Calculated properties

GaAlP2 [P3m1] was studied in DFT-LDA, where its bulk modulus B_0 equals 91 GPa.

Within AM05, W [Im-3m] is found to have a bulk modulus B_0 of 337 GPa. In the lab, it shows a bulk modulus of 311 GPa (bcc).

Within PET-OMat-S (machine-learned potential), MnFe₂ [C2/m] is found to have a bulk modulus B_0 of 144 GPa.

TiVO4 [Pc] was studied in PET-OMat-S (machine-learned potential), where its bulk modulus B_0 equals 172 GPa.

Within r²SCAN, rock-salt SnP [Fm-3m] is found to have a bulk modulus B_0 of 82 GPa.

Within MACE-MPA-0 (machine-learned potential), Ga₂AlAs₃ [I4̄m2] is found to have a bulk modulus B_0 of 71 GPa.

dialuminum trisulfide (Al₂S₃) [P3̄m1] was studied in PET-OMat-S+D3(BJ) (machine-learned potential), where its bulk modulus B_0 equals 50 GPa.

ScCuOS [Pmm2] was studied in GGA-PBE, where its bulk modulus B_0 equals 90 GPa.

ordered Zr₀.₅Hf₀.₅O₂ [I4̄m2] was studied in GGA-PBEsol, where its bulk modulus B_0 equals 190 GPa.

Within SevenNet-0 (machine-learned potential), Hf2Nb3N5 [I4/mmm] is found to have a bulk modulus B_0 of 291 GPa.

Within r²SCAN, antifluorite dimagnesium plumbide is found to have a bulk modulus B_0 of 41 GPa. In the lab, it shows a bulk modulus of 38.6 GPa.

Sc₅AlN₆ [P6̄m2] was studied in PET-OMAD-S (machine-learned potential), where its bulk modulus B_0 equals 169 GPa.

Within SevenNet-0 (machine-learned potential), ordered ZnSe₀.₇₅Te₀.₂₅ [P3m1] is found to have a bulk modulus B_0 of 52 GPa.

ordered InP₀.₂₅Sb₀.₇₅ [P4̄m2] was studied in WC, where its bulk modulus B_0 equals 47 GPa.

Within r2SCAN+D4, zincblende magnesium selenide is found to have a bulk modulus B_0 of 51 GPa. In the lab, MgSe (Fm-3m) shows a bulk modulus of 62.8 GPa (powder, energy-dispersive X-ray diffraction under pressure).

Ba2TaOsO6 [P4/mmm] was studied in MACE-MPA-0 (machine-learned potential), where its bulk modulus B_0 equals 168 GPa.

Within GGA-PBEsol, ThSn₂O₆ [P3̄1m] is found to have a bulk modulus B_0 of 167 GPa.

TiTa₂NbC₄ [P2/m] was studied in PET-MAD-S 1.6 (machine-learned potential), where its bulk modulus B_0 equals 245 GPa.

Mg5S4Se [Cm] was studied in PET-OMat-S (machine-learned potential), where its bulk modulus B_0 equals 52 GPa.

Within DFT-LDA, ScInGa₂O₆ [P3̄m1] is found to have a bulk modulus B_0 of 205 GPa.

tripotassium arsenide (K₃As) [P6₃/mmc] (at the lattice parameters of K₃P) was studied in DFT-LDA, where its bulk modulus B_0 equals 23 GPa.

Within r²SCAN, cubic molybdic anhydride (at the lattice parameters of ReO₃) (remark: doubtful: two programs disagree under PBEsol) is found to have a bulk modulus B_0 of 254 GPa.

TiMoC₂ [P4/mmm] was studied in GGA-PBEsol, where its bulk modulus B_0 equals 319 GPa.

CoNiAl2 [Cmmm] was studied in MEAM (force field) (remark: doubtful: it relaxed to a cell whose proportions differ from the given one's by over 8%), where its bulk modulus B_0 equals 160 GPa.

trigonal trimagnesium diantimonide was studied in GGA-PBE, where its bulk modulus B_0 equals 42 GPa. Experiment gives Mg3Sb2 (P-3m1) a bulk modulus of 38 GPa (trigonal CaAl2Si2-type, 300 K, equation of state fit to powder XRD).

Within PET-OMat-S (machine-learned potential), Al5BP6 [Cm] is found to have a bulk modulus B_0 of 90 GPa.

Within PET-OMat-S (machine-learned potential), PtCoAl [P3m1] is found to have a bulk modulus B_0 of 165 GPa.

rock-salt NbC [Fm-3m] was studied in DFT-LDA, where its bulk modulus B_0 equals 335 GPa. Experimentally, it has a bulk modulus of 296 GPa.

SnSi₂O₆ [C2] was studied in DFT-LDA, where its bulk modulus B_0 equals 39 GPa.

Within PET-OMat-S (machine-learned potential), AgCo3 [Pmmm] is found to have a bulk modulus B_0 of 143 GPa.

Within PET-OMat-S (machine-learned potential), Cu₃NbSe₃S [R3m] is found to have a bulk modulus B_0 of 36 GPa.

Within DFT-LDA, ordered PbS₀.₂₅Se₀.₇₅ [Pmm2] (initial symmetry Pmm2) is found to have a bulk modulus B_0 of 56 GPa.